Calculated properties

[rVV10] trigonal GeSnS2Te2 in P3m1, no. 156, on the lattice of TiSnS2Te2 (remark: without LO-TO splitting): highest zone-center phonon frequency = 304 cm-1
[HSE06+D3(BJ)] monoclinic Mo2S3Te in Pm, no. 6 (remark: without LO-TO splitting): highest zone-center phonon frequency = 468 cm-1
[HSE06] rhombohedral Pb4CdS4Se in R3m, no. 160 (remark: without LO-TO splitting): highest zone-center phonon frequency = 242 cm-1
[HSE06] tetragonal YHfIr2Al in I-4m2, no. 119 (remark: without LO-TO splitting): highest zone-center phonon frequency = 334 cm-1
[HSE06] rhombohedral Pb4CdSTe4 in R-3m, no. 166 (remark: without LO-TO splitting): highest zone-center phonon frequency = 190 cm-1
[PBEsol] monoclinic MgCd2HgSeTe3 in Cm, no. 8 (remark: without LO-TO splitting): highest zone-center phonon frequency = 267 cm-1
[r2SCAN+D3(BJ)] trigonal Nb4S3Se5 in P3m1, no. 156 (remark: without LO-TO splitting): highest zone-center phonon frequency = 372 cm-1
[PBEsol] monoclinic Rb4H4TeSSe2 in Cm, no. 8, on the lattice of Cs4H4TeSSe2 (remark: without LO-TO splitting): highest zone-center phonon frequency = 2525 cm-1
[LDA] Cs2SnHgI6 in R-3 (remark: doubtful; without LO-TO splitting): highest zone-center phonon frequency = 120 cm-1
[r2SCAN] tetragonal Be2Hg2ZnS5 in I-4m2, no. 119, -2.4% uniaxial strain along [110] (remark: without LO-TO splitting): highest zone-center phonon frequency = 577 cm-1
[r2SCAN] hexagonal aluminum diboride in P6/mmm, no. 191, +0.5% uniaxial strain along [0001] (remark: without LO-TO splitting): highest zone-center phonon frequency = 1003 cm-1; vs experimental value: unstrained AlB2 (hexagonal AlB2-type, P6/mmm): highest zone-centre phonon = 980 cm⁻¹ (Raman scattering)
[GFN1-xTB (tight binding)] rhombohedral GaAlP2 in R-3m, no. 166, +1% biaxial strain in the (0001) plane (remark: without LO-TO splitting): highest zone-center phonon frequency = 427 cm-1
[SevenNet-0 (machine-learned potential)] cubic palladium monogermanide in P213, no. 198 (remark: without LO-TO splitting): highest zone-center phonon frequency = 228 cm-1
[HSE06] Mg2SeTe in R-3m, +1% uniaxial strain along [1-100], other dimensions held (remark: without LO-TO splitting): highest zone-center phonon frequency = 305 cm-1
[rVV10] MgVI4 in R-3m (remark: without LO-TO splitting): highest zone-center phonon frequency = 268 cm-1
[r2SCAN] CoCuSn8 in C222 (remark: without LO-TO splitting): highest zone-center phonon frequency = 188 cm-1
[PBEsol] Al2BAs3 in P3m1, +0.5% uniaxial strain along [0001] (remark: without LO-TO splitting): highest zone-center phonon frequency = 624 cm-1
[PBEsol] MAX-phase Zr2InN (remark: without LO-TO splitting): highest zone-center phonon frequency = 527 cm-1
[PBEsol] orthorhombic In4GaAsSb4 in Imm2, no. 44, at 1.5 GPa (remark: without LO-TO splitting): highest zone-center phonon frequency = 212 cm-1
[PET-MAD-S 1.6+D3(BJ) (machine-learned potential)] tetragonal LiCuAl2Se4 in I-4, no. 82 (remark: without LO-TO splitting): highest zone-center phonon frequency = 389 cm-1
[PET-OMat-S (machine-learned potential)] CsBaBr3 in Pnma (remark: without LO-TO splitting): highest zone-center phonon frequency = 141 cm-1
[PBEsol] CuBC4N4 in P-43m, -2.4% biaxial strain in the (001) plane, other dimensions held (remark: without LO-TO splitting): highest zone-center phonon frequency = 2309 cm-1
[PBEsol] orthorhombic Mg3Au2Cu in Cmmm, no. 65 (remark: without LO-TO splitting): highest zone-center phonon frequency = 287 cm-1
[PET-MAD-S 1.6 (machine-learned potential)] Cu2ZnGeTe4 in I-42m, +1.5% uniaxial strain along [100], other dimensions held (remark: without LO-TO splitting): highest zone-center phonon frequency = 215 cm-1
[SevenNet-l3i5 (machine-learned potential)] cubic Pt3InC in Pm-3m, no. 221 (remark: without LO-TO splitting): highest zone-center phonon frequency = 96 cm-1
[PBEsol] Ra2SrCaBr8 in C2/m (remark: without LO-TO splitting): highest zone-center phonon frequency = 156 cm-1
[r2SCAN] monoclinic Bi3SbO2Te4 in Cm, no. 8, on the lattice of Bi3SbO2Se4 (remark: without LO-TO splitting): highest zone-center phonon frequency = 511 cm-1
[r2SCAN] Hf2TiPt9 in P-3m1, -2.25% biaxial strain in the (0001) plane (remark: without LO-TO splitting): highest zone-center phonon frequency = 208 cm-1
[PET-OMAD-S (machine-learned potential)] orthorhombic La2PdIrGa4 in Amm2, no. 38 (remark: doubtful: it relaxed to a cell whose proportions differ from the given one's by over 8%; without LO-TO splitting): highest zone-center phonon frequency = 196 cm-1
[r2SCAN] rhombohedral CdZnIn4O8 in R3m, no. 160, +0.8% biaxial strain in the (0001) plane (remark: without LO-TO splitting): highest zone-center phonon frequency = 625 cm-1
[PET-MAD-S 1.6 (machine-learned potential)] orthorhombic Hf2InB2 in Cmmm, no. 65 (remark: doubtful: it relaxed to a cell whose proportions differ from the given one's by over 8%; without LO-TO splitting): highest zone-center phonon frequency = 956 cm-1
[HSE12s] tetragonal ZrNi2Si2 in I4/mmm, no. 139, -2.25% biaxial strain in the (110) plane, other dimensions held (remark: without LO-TO splitting): highest zone-center phonon frequency = 531 cm-1